Calculated properties

Calculations on AgSb2F12 [P-1, No. 2] with rVV10 yield a cell volume per atom of 14.5 Å^3/atom. Experimentally, AgSb2F12 (P-1) has a volume of 14.65 Å³/atom (diffraction).
Calculations on Hf4Al3 [P6/mmm, No. 191] with TM yield a cell volume per atom of 18.7 Å^3/atom.
With SevenNet-l3i5 (machine-learned potential), we obtain for CrAu4 [C2/m, No. 12] (+1.5% biaxial strain in the (001) plane) a cell volume per atom of 17.6 Å^3/atom.
With HISS, we obtain for HfZrW2V4Ge4 [I4mm, No. 107] a cell volume per atom of 15.1 Å^3/atom.